Computed values

crystal, space group, lab value, method, result
tetragonal RbNa2SbSe4, "I-42m, no. 121", -, HSEsol, calculated Eg (direct) 2.57 eV; calculated energy gap including spin-orbit interaction 2.51 eV; crystal density 3.76 g/cc; E_hull (compound itself excluded from the hull) -4 meV/atom
orthorhombic AgMgInSe3, "C222_1, no. 20", -, hybrid DFT (HSE06), calculated Eg (direct) 1.72 eV
β-beryllia, -, "BeO (wurtzite, P63mc): band gap = 10.5 eV (approximate value)", hybrid DFT (HSE06), calculated Eg (direct) 9.13 eV
monoclinic Sr2TaN3, "C2/c, no. 15", -, hybrid DFT (HSE06), calculated Eg (direct) 3.56 eV; calculated energy gap including spin-orbit interaction 3.51 eV
Sb2Te2S, R-3m, -, r2SCAN+rVV10, calculated Eg (direct) 0.28 eV
orthorhombic Sr2CeO4 (distrontium cerate), "Pbam, no. 55", -, hybrid DFT (HSE06), calculated Eg (direct) 4.27 eV; calculated energy gap including spin-orbit interaction 4.04 eV
AgHg2InTe4, I-42m, -, hybrid DFT (HSE06), calculated Eg (direct) 0.47 eV
trigonal Bi4SiSe7, "P-3m1, no. 164", -, hybrid DFT (HSE06), calculated Eg (direct) 0.85 eV; calculated energy gap including spin-orbit interaction 0.26 eV
RbMnGaF6, P312, -, hybrid DFT (HSE06), calculated Eg (direct) 5.03 eV; calculated energy gap including spin-orbit interaction 5.02 eV
rhombohedral Ba3SrSnO6, "R-3c, no. 167", -, hybrid DFT (HSE06), calculated Eg (direct) 4.64 eV; calculated energy gap including spin-orbit interaction 4.61 eV
chalcopyrite copper aluminum telluride, -, "band gap = 2.06 eV (chalcopyrite, 300 K), band gap = 2.06 eV (approximate), density = 5.5 g/cm³ (chalcopyrite)", HSEsol, calculated Eg (direct) 2.23 eV; calculated energy gap including spin-orbit interaction 2.02 eV; crystal density 5.36 g/cc; E_hull (compound itself excluded from the hull) -70 meV/atom
tetragonal Li2CaGeSe4, "I-42m, no. 121", -, hybrid DFT (HSE06), calculated Eg (direct) 2.11 eV; calculated energy gap including spin-orbit interaction 2.10 eV
tetragonal AgAlGeTe4, "I-4, no. 82", -, hybrid DFT (HSE06), calculated Eg (direct) 1.73 eV; calculated energy gap including spin-orbit interaction 0.96 eV
monoclinic Ag2CdSiS4, "Pc, no. 7", "Ag2CdSiS4 (Pmn21): band gap = 2.56 eV (powder, diffuse reflectance)", hybrid DFT (HSE06), calculated Eg (direct) 2.64 eV; calculated energy gap including spin-orbit interaction 2.56 eV
tetragonal MgSnN2 (magnesium tin nitride), "I4_1/amd, no. 141", "MgSnN2 (alloy, Fm-3m): band gap = 2.3 eV", hybrid DFT (HSE06), calculated Eg (direct) 3.22 eV; calculated energy gap including spin-orbit interaction 2.95 eV; crystal density 6.43 g/cc; E_hull (compound itself excluded from the hull) 104 meV/atom
tetragonal BaLaH5, "I4_1md, no. 109", -, hybrid DFT (HSE06), calculated Eg (direct) 2.53 eV; calculated energy gap including spin-orbit interaction 2.53 eV
rhombohedral NaBiF6 (sodium hexafluorobismuthate), "R-3, no. 148", -, r2SCAN+rVV10, calculated Eg (direct) 3.87 eV
orthorhombic MgInCrSe4, "Imma, no. 74", -, hybrid DFT (HSE06), calculated Eg (direct) 1.89 eV; calculated energy gap including spin-orbit interaction 1.79 eV
Bi3AsTe6, Pm, -, hybrid DFT (HSE06), calculated Eg (direct) 0.95 eV; calculated energy gap including spin-orbit interaction 0.17 eV
beta-zinc pyrovanadate, "C2/m, no. 12", -, hybrid DFT (HSE06), calculated Eg (direct) 3.74 eV
orthorhombic Zn2VN3, "Cmc2_1, no. 36", "Zn2VN3 (alloy, P63mc): band gap = 2.15 eV (film, optical transmittance edge)", hybrid DFT (HSE06), calculated Eg (direct) 2.53 eV
monoclinic Y2(CN2)3 (yttrium carbodiimide), "C2/m, no. 12", -, hybrid DFT (HSE06), calculated Eg (direct) 3.78 eV
Ba3MgSb2O9, P63/mmc, -, hybrid DFT (HSE06), calculated Eg (direct) 4.93 eV; crystal density 6.38 g/cc; E_hull (compound itself excluded from the hull) -43 meV/atom
monoclinic CaLaCoNbO6, "Pc, no. 7", -, hybrid DFT (HSE06), calculated Eg (direct) 3.90 eV
tetragonal BeCdSn2P4, "I-4, no. 82", -, hybrid DFT (HSE06), calculated Eg (direct) 1.59 eV; calculated energy gap including spin-orbit interaction 1.56 eV
stannite Cu2CdSiTe4, "I-42m, no. 121", "density = 5.8811 g/cm³ (tetragonal, calculated from X-ray cell)", hybrid DFT (HSE06), calculated Eg (direct) 1.32 eV; crystal density 5.72 g/cc; E_hull (compound itself excluded from the hull) -12 meV/atom
tetragonal CsZn4P3, "P4/mmm, no. 123", -, hybrid DFT (HSE06), calculated Eg (direct) 0.89 eV; calculated energy gap including spin-orbit interaction 0.87 eV
rhombohedral Sr2Zr7O16, "R-3, no. 148", -, HSEsol, calculated Eg (direct) 5.88 eV; calculated energy gap including spin-orbit interaction 5.70 eV; crystal density 5.74 g/cc; E_hull (compound itself excluded from the hull) -8 meV/atom
MnPdF6, R-3, -, hybrid DFT (HSE06), calculated Eg (direct) 3.53 eV
monoclinic GdScGe2O7, "C2, no. 5", -, hybrid DFT (HSE06), calculated Eg (direct) 5.78 eV; calculated energy gap including spin-orbit interaction 5.78 eV
monoclinic Bi7GaV24O72, "C2, no. 5", -, hybrid DFT (HSE06), calculated Eg (direct) 3.65 eV; calculated energy gap including spin-orbit interaction 3.51 eV
tetragonal Mg2CdZnS4, "I-42m, no. 121", -, hybrid DFT (HSE06), calculated Eg (direct) 3.47 eV; calculated energy gap including spin-orbit interaction 3.45 eV